formula  symmetry  system  expt.  theory  remark  result
Na2AsPS4  P1, triclinic  -  -  r²SCAN  -  mean electronic relative permittivity 4.864; long-wavelength refractive index (mean over directions) 2.205
AuSnAs  R3m, rhombohedral  -  -  GGA-PBEsol  doubtful  mean electronic relative permittivity 13.04; long-wavelength refractive index (mean over directions) 3.610
MgIn2SeS2Te  P1, triclinic  at the lattice parameters of MgGa2SeS2Te  -  GGA-PBEsol  doubtful  mean electronic relative permittivity 7.880; long-wavelength refractive index (mean over directions) 2.807
YO2  C2/m, monoclinic  -  -  GGA-PBEsol  -  mean electronic relative permittivity 4.238; long-wavelength refractive index (mean over directions) 2.059
Ca4Mg2SSe5  C2/m  -  -  GGA-PBEsol  -  mean electronic relative permittivity 6.012; long-wavelength refractive index (mean over directions) 2.452
rhombohedral perovskite LaAlO3  -  -  electronic permittivity 4.51 (perovskite, single crystal, FTIR reflectivity with factorized TO-LO fit), refractive index 2 (single crystal, at 611 nm)  r²SCAN  -  mean electronic relative permittivity 4.398; long-wavelength refractive index (mean over directions) 2.097; birefringence (extraordinary less ordinary index) -0.012
Mg3Zn4S7  R3m, rhombohedral  -  -  r2SCAN+D3(BJ)  -  mean electronic relative permittivity 4.667; long-wavelength refractive index (mean over directions) 2.160; birefringence (extraordinary less ordinary index) -0.037
Ba4N2HCl  R-3m, rhombohedral  at the lattice parameters of Sr4N2HCl  -  r²SCAN  doubtful  mean electronic relative permittivity 6.032; long-wavelength refractive index (mean over directions) 2.456
ordered Zn0.5Cd0.5N6  P1, triclinic  -  -  GGA-PBEsol  -  mean electronic relative permittivity 3.067; long-wavelength refractive index (mean over directions) 1.751
ordered Sn0.25Si0.75O2  P1, triclinic  -  -  GGA-PBEsol  -  mean electronic relative permittivity 2.342; long-wavelength refractive index (mean over directions) 1.530
Zn3MoO6  R3, rhombohedral  -  -  AM05  -  mean electronic relative permittivity 6.125; long-wavelength refractive index (mean over directions) 2.475; birefringence (extraordinary less ordinary index) -0.116
Pb2ZnSSe2  Imm2  -  -  HLE16  -  mean electronic relative permittivity 7.053; long-wavelength refractive index (mean over directions) 2.656